Computed values

At the PET-MAD-S 1.6 (machine-learned potential) level, PbCdS2 (R-3m) shows a K0 of 66 GPa.
According to PET-MAD-S 1.6 (machine-learned potential), ZrTi3Ge4Si4 (C2, no. 5) has a K0 of 115 GPa.
At the SevenNet-0 (machine-learned potential) level, ZrCrN2 (P-6m2, no. 187) (remark: not the ground state) shows a K0 of 203 GPa.
At the SevenNet-l3i5 (machine-learned potential) level, LiGe3P3 (Pmc21, no. 26) shows a K0 of 31 GPa.
According to PET-MAD-S 1.6 (machine-learned potential), GePbCSn (Pmm2) (remark: doubtful: it relaxed to a cell whose proportions differ from the given one's by over 8%) has a K0 of 66 GPa.
At the Stillinger-Weber (force field) level, Hg4S2SeTe (R3m) shows a K0 of 55 GPa.
According to DFT-LDA, gray Se (remark: doubtful: it relaxed to a cell whose proportions differ from the given one's by over 8%) has a K0 of 39 GPa. Measurements on it find a bulk modulus of 9.1 GPa (hexagonal, 298 K).
At the MACE-MPA-0 (machine-learned potential) level, FeAg (P4/mmm, no. 123) (on the lattice of FePt) shows a K0 of 189 GPa.
According to MACE-MPA-0 (machine-learned potential), MgZnSn2O6 (R3, no. 146) has a K0 of 147 GPa.
At the MACE-MPA-0 (machine-learned potential) level, MnFe2Ni5 (C222, no. 21) shows a K0 of 170 GPa.
According to GGA-PBEsol, In4Sb3P (P-43m, no. 215) has a K0 of 47 GPa.
According to rSCAN, Pd has a K0 of 189 GPa. In experiments on Pd (Fm-3m), the bulk modulus is 189 GPa (fcc, 293 K, adiabatic).
At the PET-MAD-S 1.6+D3(BJ) (machine-learned potential) level, cubic CsPbF3 (at 2 GPa) shows a K0 of 54 GPa.
At the GGA-PBE level, La4SbBi3 (Pm-3m) shows a K0 of 46 GPa.
According to GGA-PBE, AlSc2N3 (Immm, no. 71) has a K0 of 208 GPa.
According to GFN1-xTB (tight binding), GaAlP2 (P-4m2, no. 115) has a K0 of 70 GPa.
At the r2SCAN+rVV10 level, anduoite (RuAs2) shows a K0 of 169 GPa.
At the SevenNet-l3i5 (machine-learned potential) level, Co2Cu3Al5 (P4/mmm, no. 123) shows a K0 of 138 GPa.
At the DFT-LDA level, SnCdSeTe (R3m, no. 160) shows a K0 of 59 GPa.
According to PET-OMat-S (machine-learned potential), InAl2P2As (I-4m2, no. 119) has a K0 of 70 GPa.
At the optB86b-vdW level, L12 ScIn3 shows a K0 of 61 GPa.
At the PET-OMat-S (machine-learned potential) level, MgBi2TiS6 (R3, no. 146) shows a K0 of 53 GPa.
According to PET-MAD-S 1.6 (machine-learned potential), Ba2YTaO6 (Fm-3m) has a K0 of 140 GPa. In the lab, it shows a bulk modulus of 157 GPa (powder, synchrotron X-ray diffraction in a diamond anvil cell).
At the GGA-PBEsol level, Li3Ag5O4 (C2/m, no. 12) shows a K0 of 54 GPa.